Computed values

- hexagonal Cr3N (P-6m2, hexagonal): r2SCAN (remark: doubtful) mean atomic volume 10.4 Å³/atom
- tetragonal PtAu4 (I4/m, tetragonal): vdW-DF3-opt2 mean atomic volume 17.0 Å³/atom
- monoclinic PbV2O6 (C2/m, monoclinic): PBEsol mean atomic volume 15.7 Å³/atom
- TiO2-II (Pbcn), +1.2% uniaxial strain along [010]: Buckingham (force field) mean atomic volume 10.0 Å³/atom [measured: unstrained TiO2 (P42/mnm): volume 10.41 Å³/atom (diffraction)]
- tetragonal LaAgO (P4/nmm, tetragonal): r2SCAN mean atomic volume 21.4 Å³/atom
- Ti3SiC (Pm-3m): SG4 mean atomic volume 13.6 Å³/atom
- tetragonal NbTi2AlB (P4/mmm, tetragonal): MS-B86bl mean atomic volume 15.8 Å³/atom
- monoclinic La3YO8 (Cm, monoclinic): r2SCAN+D3(BJ) mean atomic volume 14.7 Å³/atom
- LiZrPtGa (F-43m), +1.5% biaxial strain in the (001) plane: optB88-vdW mean atomic volume 16.1 Å³/atom
- Rb2H2Se (C2/c): r2SCAN mean atomic volume 26.1 Å³/atom
- monoclinic CuAl7 (C2/m, monoclinic): PET-OMat-S (machine-learned potential) mean atomic volume 15.7 Å³/atom
- orthorhombic Hg3ZnTe4 (Amm2, orthorhombic): r2SCAN mean atomic volume 33.7 Å³/atom
- orthorhombic CsYLuF7 (Amm2, orthorhombic): PBEsol mean atomic volume 17.1 Å³/atom
- monoclinic Nb8Ni3Ru (C2/m, monoclinic), biaxial ε_∥ = -3%, (001) plane: N12 mean atomic volume 15.1 Å³/atom
- Pb4Cd2Se5Te (P-3m1): WC mean atomic volume 27.0 Å³/atom
- BeZn4S5 (I-4m2): PBEsol mean atomic volume 18.1 Å³/atom